Calculated properties

lithium niobate-type MgO3Ti; r²SCAN; cell volume per atom 10.2 A^3/atom [measured: MgO3Ti (R-3): volume 10.25 Å³/atom (diffraction)]
BHf3N2 (space group No. 71); r²SCAN; cell volume per atom 12.3 A^3/atom